DFT results

ordered In0.5Ga0.5N (space group P-42_1m, No. 113); DFT-r2SCAN; net magnetic moment μ 0.00 μ_B/atom
Hf2N (space group Pnnm, No. 58), (211) surface; DFT-r2SCAN; work function φ 3.31 eV
Bi3O4Cl (space group P2/c, No. 13); r2SCAN+rVV10; volume per atom 18.5 A^3/atom; vs measured: Bi3O4Cl (C2/c): volume = 18.66 Å³/atom (293 K, diffraction)
TiZnSb (space group P4/nmm, No. 129); DFT-r2SCAN; enthalpy of formation -0.41 eV atom⁻¹
Lu2Se3 (space group Ia-3, No. 206); DFT-r2SCAN; net magnetic moment μ 0.00 μ_B/atom
Mn5Co4Au4Sn (space group Cmmm); DFT-r2SCAN; enthalpy of formation -0.19 eV atom⁻¹
PaNb7B8O32 (space group I-42m, No. 121); r2SCANh; calculated band gap 3.99 eV
HfO2 (space group P42/nmc), (101) surface; DFT-r2SCAN; ionization energy 7.29 eV
KTa(BO3)2 (space group Pa-3, No. 205); DFT-r2SCAN; theoretical density 4.78 g/cm^3; energy above the convex hull of competing phases 64 meV/atom; atomization energy per atom 6.54 eV atom⁻¹
RbBa2PO3NF (space group P21/c); DFT-HSE06; calculated band gap 4.82 eV
Ag27In4P (space group Pm-3m, No. 221); DFT-r2SCAN; net magnetic moment μ 0.00 μ_B/atom
BaSrCuScO3Te (space group P4/nmm, No. 129); r2SCAN+rVV10; net magnetic moment μ 0.00 μ_B/atom